OFR2 gives the Sc-Ni-Ag compound Sc2NiAg (space group Fm-3m) a formation energy of -0.3 eV per atom.
r2SCAN meta-GGA predicts that lanthanum scandium zirconium phosphide (La2ScZrP4) (space group P2/m) has an electron-phonon coupling constant λ of 0.214 and an electrons' mean free path at 300 K of 12.83 nm.
GFN1-xTB (tight binding) gives Ge5Si2C (space group Cmm2) a density of states within about 0.2 eV of the Fermi level of 0.176 states/eV per atom.
r2SCAN meta-GGA predicts that SrZnOTe (space group P63mc) has a lattice constant a of 4.184 Å, a lattice constant c of 12.37 Å, a density of 5.250 g/cm³, a mean distance to the nearest neighbour of 2.230 Å, a shortest distance from Sr to its first shell of neighbours of 2.483 Å and a longest distance from Sr to its first shell of neighbours of 2.483 Å.
r2SCAN+D3(BJ) gives B2ClBr5 (space group Pm) (at p = 8 GPa) a volume of 21 Å³ per atom.
When unstrained Si (diamond cubic, Fd-3m) is measured, the highest zone-centre phonon is 520 cm⁻¹ (single crystal, micro-Raman). spline MEAM (force field) gives BC8 Si (under biaxial strain of +1% in the (110) plane) (remark: without LO-TO splitting) a highest zone-center phonon frequency of 571 cm⁻¹.
PBEsol+U+SOC predicts that YRhH6 (space group R-3m) has a hole mass (harmonic mean over directions) of 0.221 m_e.
r2SCAN meta-GGA predicts that silver calcium tin chloride (Ag2CaSnCl6) (space group R3) has a volume of 27 Å³ per atom.